Simulation summary

Ge (P63/mmc), (10-10) surface, 10.3 Å film / PBEsol (remark: doubtful: the cells may differ in a second way, such as a distortion that only some of them made, so their differences needn't come from the stated change) / vacuum work function 4.23 eV [measured: Ge (Fd-3m): work function 4.73 eV (photoelectric)]
Co2ZrSi2 (I4/mmm), (100) surface, 7.4 Å film / PBE (remark: doubtful: it includes the strain energy of another functional's geometry) / E_surf 2.58 J/m^2
Zn4Te3S (#215) / Stillinger-Weber (force field) / energy relative to the composition-weighted average of ZnTe and ZnS in their F-43m forms 27.16 meV atom⁻¹
Nb2Si3C5 (R3m) / PBEsol / heat of formation 0.07 eV/atom
RuNiSi4(100) surface (#12), thickness t = 6.2 Å / PBE / electronic density of states near the Fermi level (within about 0.2 eV) 0.450 states/eV per atom
galena (PbS) (Fm-3m), (001) surface, 14.9 Å film / HSE06 / ionization potential (IP) 4.65 eV [measured: PbS (Fm-3m): ionisation energy 5 eV (photoemission threshold)]
Ge5SSe2Te2(010) surface (#8), thickness t = 6.0 Å / HSE06 (remark: doubtful: the cell's symmetry or starting geometry may have kept it from a lower structure) / theoretical Eg^dir 1.143 eV
B2 CoFe(110) surface (#221), thickness t = 9.9 Å / vdW-DF / net magnetization 2.27 Bohr magnetons per atom
silicon(111) surface, 9.5 Å thick hydrogen-passivated film / PBEsol / theoretical E_gap 1.04 eV [measured: bulk Si (cubic, Fd-3m): band gap 1.12 eV (298 K)]
TiCuAl3 (#156), Ag replacing Cu, 1 out of 6 / PBEsol / ΔE_sub 0.54 eV
chalcopyrite copper gallium sulfide, Hg replacing Ga, 1 out of 8 / PBE / theoretical widest gap in the density of states around EF 1.008 eV / theoretical HOMO-LUMO gap 0.000 eV [measured: undoped CuGaS2 (I-42d): band gap 2.4 eV]
Heusler TiCo2Sn(110) surface (#225), thickness t = 8.5 Å / PBEsol / E_surf 1.81 J/m^2
Ga4Te2SeS (P3m1), neutral S-on-Se antisite, 32-atom cell, from the pure elements / PBE+D3(BJ) (remark: doubtful) / formation enthalpy -0.18 eV
WMo2S6, 2D form / PBE / EA 4.07 eV
Ge3Si7 (#160), neutral Si vacancy (site 4 of 7), 40-atom supercell, Si-rich conditions / PBE (remark: doubtful: it includes the strain energy of another functional's geometry) / formation enthalpy 2.82 eV
wurtzite InAs (P63mc) / PBE / a-axis length 4.366 angstrom / c-axis length 7.173 angstrom / crystallographic density Dx 5.321 g cm⁻³ / average nearest-neighbor distance ⟨dNN⟩ 2.677 angstrom / minimum distance between any two atoms 2.677 angstrom [measured: a = 4.274 Å (wurtzite); InAs (phase not stated): density 5.67 g/cm³ (single crystal, 4 K)]
K3Au3Sb2 (#166) / PBEsol / a-axis length 6.160 angstrom / c-axis length 21.63 angstrom [measured: a = 6.198, c = 21.52 Å (diffraction)]
Sr2H3I(11-20) surface (#164), thickness t = 4.2 Å / r2SCAN / theoretical E_gap 3.55 eV
VOClBr (#44), 2D form, 1 monolayer / PBE+D3(BJ) / electronic density of states near the Fermi level (within about 0.2 eV) 0.343 states/eV per atom / spin polarization near the Fermi level 99.96 % / largest local magnetic moment (spin contribution) 1.056 Bohr magnetons
sodium niobate(11-20) surface (#161), thickness t = 8.1 Å / PBE (remark: doubtful: it includes the strain energy of another functional's geometry) / E_surf 0.97 J/m^2
Ti2RuNiSi2 (#166), neutral Si-on-Ni antisite defect, supercell of 24 atoms / LDA / electronic density of states near the Fermi level (within about 0.4 eV) 0.546 states/eV per atom
Ba2GeSi, thin (010)-oriented layer, film thickness ~8 Å, plane indexed on the ordered lattice / PBE+D3(BJ) / electronic density of states near the Fermi level (within about 0.2 eV) 0.886 states/eV per atom
YIn3N4 (#221) / PBE / electronic density of states near the Fermi level (within about 0.4 eV) 0.053 states/eV per atom
Zn5S2Se3(100) surface (#119), thickness t = 6.0 Å / PBE / theoretical E_gap 1.97 eV [measured: ZnS0.4Se0.6 (alloy, F-43m): band gap 2.83 eV (film, optical transmittance)]